DFT results

1. PbAl2B2O7 (space group R32): SevenNet-l3i5 (machine-learned potential) volume 15 Å³/atom
2. orthorhombic AlB2N3 (space group Cmc21, no. 36), at a pressure of 4 GPa: PET-MAD-S 1.6 (machine-learned potential) volume 7 Å³/atom
3. triclinic SnGeS3Se (space group P1, no. 1), +1.5% equibiaxial strain in (001): PBEsol volume 27 Å³/atom
4. monoclinic TiMoN2 (space group Cc, no. 9): r2SCAN volume 10 Å³/atom
5. monoclinic W3MoS4Se4 (space group Pm, no. 6): PBE+D3(BJ) volume 19 Å³/atom
6. orthorhombic Ga3P2N (space group Cmc21, no. 36): PBEsol volume 17 Å³/atom
7. monoclinic In2GaYN4 (space group Pm, no. 6): PBEsol volume 15 Å³/atom
8. tetragonal KGdIr2Se6 (space group P4/mmm, no. 123), +1.2% equibiaxial strain in (001): PBE volume 24 Å³/atom
9. tetragonal AlBP2 (space group P-4m2, no. 115): PBE volume 16 Å³/atom
10. rock-salt TaC (space group Fm-3m, no. 225): MS2 volume 11 Å³/atom [observed: volume = 11.04 Å³/atom (diffraction)]
11. monoclinic GaAlB2N4 (space group Cm, no. 8): PBEsol volume 8 Å³/atom
12. monoclinic LiBiV2O7 (space group C2, no. 5): PET-OMAD-S (machine-learned potential) volume 14 Å³/atom
13. trigonal Ca3SiSe (space group P3m1, no. 156): vdW-DF-cx volume 28 Å³/atom
14. monoclinic Zr7NbN8 (space group C2/m, no. 12): PBEsol volume 12 Å³/atom
15. orthorhombic InGaN2 (space group Pmn21, no. 31), -1% equibiaxial strain in (001): GFN1-xTB (tight binding) volume 15 Å³/atom
16. PI3 (space group R-3): PBE+D3 volume 40 Å³/atom
17. monoclinic Ag9CuIn2Sn4 (space group Cm, no. 8): MACE-MPA-0 (machine-learned potential) volume 20 Å³/atom
18. YGa2N3 (space group P-3m1): LDA volume 11 Å³/atom
19. HfSi2O6 (space group C222): PBE volume 17 Å³/atom
20. rhombohedral Sn2Si2CGe3 (space group R3m, no. 160), -1% equibiaxial strain in (0001): PBEsol volume 21 Å³/atom
21. monoclinic InGa3Al2As6 (space group Cm, no. 8): PBEsol volume 24 Å³/atom
22. monoclinic CuCr2S4 (space group P2/m, no. 10): PBE volume 17 Å³/atom [observed: CuCr2S4 (Fd-3m): volume = 16.88 Å³/atom (diffraction)]
23. rhombohedral Sc3GaO6 (space group R3, no. 146), -3% equibiaxial strain in (11-20): PET-MAD-S 1.6 (machine-learned potential) volume 11 Å³/atom
24. orthorhombic Tm3Ni4Ge4 (space group Immm, no. 71): PBE volume 17 Å³/atom
25. tetragonal LiInSe2 (space group I4/mcm, no. 140): r2SCAN volume 24 Å³/atom
26. 2H-SiGe: LDA volume 21 Å³/atom
27. tetragonal InAuO (space group P4/mmm, no. 123): PBE volume 18 Å³/atom
28. PtNiCu2Al4 (space group Pmmm), +1% biaxial strain in the (001) plane: r2SCAN volume 13 Å³/atom
29. trigonal ZrTa2C3 (space group P-3m1, no. 164), +0.8% uniaxial deformation along [0001]: r2SCAN volume 12 Å³/atom
30. monoclinic GaAl3N4 (space group Pm, no. 6): PBEsol volume 11 Å³/atom
31. trigonal MnBr2 (space group P-3m1, no. 164): LDA (remark: not the ground state) volume 25 Å³/atom
32. cubic RbBr (space group Pm-3m, no. 221): optB88-vdW volume 35 Å³/atom [observed: RbBr (Fm-3m): volume = 40.65 Å³/atom (diffraction)]